First-principles data

Q: What does rigid-ion Morse (force field) give for magnesium titanate [C2/m] (remark: doubtful: it relaxed to a cell whose proportions differ from the given one's by over 8%)?
A: The volume is 11.6 Å³ per atom.
In the lab, MgTiO3 (R-3) shows a volume of 10.25 Å³/atom (diffraction).

Task: estimate the DFT (PBEsol) result for the (101̄0) facet of cesium magnesium chloride [P6₃/mmc] (6.2 Å film).
Answer: electron affinity 1.09 eV

Q: What does DFT (PBE) give for the point defect Si_Ga in InGaAl₂O₆ [R3] (1 in 4)?
A: The substitution energy is -0.12 eV.

Task: estimate the HSEsol result for the (110) facet of zinc-blende cadmium sulphide (12.4 Å film).
Answer: calculated band gap 2.36 eV
Experiment gives bulk CdS (sphalerite, F-43m) a band gap of 2.4 eV.

Task: estimate the PBE+U result for the point defect Vac_Al⁰ in Na₂NiAlF₇ [Imma] (44-atom cell).
Answer: net spin moment of the cell 11 μB and largest spin moment on one atom 2.091 μB

Q: What does DFT-LDA give for the (100) facet of Cu2Sb-type manganese aluminum germanide [P4/nmm] (9.6 Å film) (remark: doubtful: it includes the strain energy of another functional's geometry)?
A: The surface energy is 1.83 J/m².

Q: What does PBE0 give for the point defect Vac_O⁰ (2-fold site) in lithium chromate [Cmcm] (28-atom cell)?
A: The calculated gap between filled and empty levels is 1.838 eV, the net spin moment of the cell is 2 μB and the largest spin moment on one atom is 1.388 μB.

Task: estimate the DFT (PBEsol) result for the (101) facet of dizirconium silicide [I4/mcm] (8.2 Å film).
Answer: surface energy 2.20 J/m²

Q: What does PET-OMat-S (machine-learned potential) give for the (100) facet of Ti₂SiGe₃ [C2] (8.7 Å film)?
A: The surface energy is 1.32 J/m².

Task: estimate the DFT (r2SCAN) result for the point defect Sn_Cu⁰ in NiAs-type SnCu (32-atom cell).
Answer: density of states within about 0.4 eV of the Fermi level 0.355 states/eV per atom

Q: What does hybrid DFT (HSE06) give for an atomically thin sheet of GeSb₂Se₄ [R3m] (1 layer) (remark: doubtful)?
A: The electron affinity is 4.68 eV.

Task: estimate the DFT (PBEsol) result for Pb2SSe [R-3m] (remark: doubtful: it includes the strain energy of another functional's geometry).
Answer: formation energy -0.54 eV per atom

Q: What does DFT-LDA give for the (110) facet of cubic gallium nitride (9.7 Å film)?
A: The calculated band gap is 1.61 eV.
Experiment gives bulk GaN (cubic, F-43m) a band gap of 3.3 eV.

Q: What does DFT (PBEsol) give for CaLa3In4 [I4mm]?
A: The density of states within about 0.4 eV of the Fermi level is 0.816 states/eV per atom and the energy of mixing from CaIn and LaIn in the I4/mmm structure is -3.478 meV/atom.

Task: estimate the DFT-LDA result for TiGeO₄ [Immm].
Answer: density 4.611 g/cm³, mean distance to the nearest neighbour 1.811 Å, lattice constant a 3.711 Å, lattice constant b 8.330 Å, lattice constant c 8.597 Å and mean distance from Ti to its 4 nearest neighbours 1.852 Å

Q: What does DFT (PBEsol) give for a (110) thin film of aluminum arsenide (about 14 Å thick, with Sb for the outermost As)?
A: The mean distance to the nearest neighbour is 2.463 Å, the height between the outermost atoms is 13.04 Å and the distance from a replaced site to the nearest atom of the rest of the film is 2.582 Å.

Task: estimate the DFT-LDA result for an atomically thin sheet of PbSnO₂ [P4/nmm] (3 layers) (remark: doubtful).
Answer: ionization potential 3.74 eV

Task: estimate the DFT (PBEsol) result for Al₃GaP₄ [P4̄3m].
Answer: calculated widest gap near the Fermi level 1.538 eV and calculated gap between filled and empty levels 1.538 eV

Q: What does DFT-LDA give for the (112̄0) facet of Ti₂AlN [P6₃/mmc] (7.5 Å film) (remark: doubtful: it includes the strain energy of another functional's geometry)?
A: The surface energy is 2.61 J/m².

Task: estimate the HSE06@PBE result for a (110) thin film of boron phosphide (about 8 Å thick).
Answer: calculated smallest direct gap 1.928 eV

Task: estimate the DFT-LDA result for the point defect Vac_Si⁰ (next to 1 Ge and 3 Si) in SiGe [R3m] (under +2.4% of biaxial strain in the (0001) plane ({111} on the underlying cubic axes), 32-atom cell, Si-rich).
Answer: formation energy 3.05 eV

Q: What does PBEsol+D3(BJ) give for the point defect Si_Sn⁰ (next to 3 Ge and 1 Si) in Sn₂GeSi [P3m1] (32-atom cell)?
A: The density of states within about 0.4 eV of the Fermi level is 0.160 states/eV per atom.

Q: What does DFT (r2SCAN) give for the (112̄0) facet of CuPt-ordered InAlP₂ [R3m] (8.1 Å film) (remark: doubtful: it includes the strain energy of another functional's geometry)?
A: The surface energy is 0.81 J/m².

Task: estimate the DFT-LDA result for the point defect Vac_Sr⁰ in SrCuSb [P6₃/mmc] (24-atom cell).
Answer: density of states within about 0.4 eV of the Fermi level 0.354 states/eV per atom

Q: What does SevenNet-0 (machine-learned potential) give for the point defect Alᵢ⁰ in Pb₄Al₂TaNbO₁₂ [I4/mmm] (40-atom cell, from the pure elements)?
A: The formation energy is 1.29 eV.

Q: What does rSCAN give for a neutral B interstitial in alpha-B [R-3m] (48-atom cell, from the pure elements) (remark: doubtful: it includes the strain energy of another functional's geometry)?
A: The formation energy is 5.17 eV.

Task: estimate the SevenNet-0 (machine-learned potential) result for Fe₂Co₃Ni₃ [P4mm].
Answer: formation energy -0.02 eV per atom

Task: estimate the DFT (PBEsol) result for a neutral Mo-on-Pt antisite in MoPt [P-6m2] (under -1% of biaxial strain in the (0001) plane, 36-atom cell, Pt-rich).
Answer: formation energy 0.61 eV

Q: What does r²SCAN+D3(BJ) give for an atomically thin sheet of SnSiS₂Se₂ [Pm] (1 layer) (remark: doubtful: it includes the strain energy of another functional's geometry)?
A: The formation energy is -0.39 eV per atom.

Task: estimate the PBE0@PBE result for BiSbSTe2 [R3m].
Answer: calculated band gap 1.26 eV

Task: estimate the SevenNet-l3i5 (machine-learned potential) result for HfZr₄Ti₂N₇ [Cm].
Answer: bulk modulus 244 GPa

Q: What does DFT-LDA give for a neutral P vacancy (site 1 of 3) in Ga2BP3 [Cc] (36-atom cell, from the pure elements)?
A: The formation energy is 2.97 eV.